MACE-MPA-0 (machine-learned potential) gives SnS (space group Pnma) an atomic volume of 26.1 Å3/atom. Experiment gives it a volume of 24.19 Å³/atom (diffraction).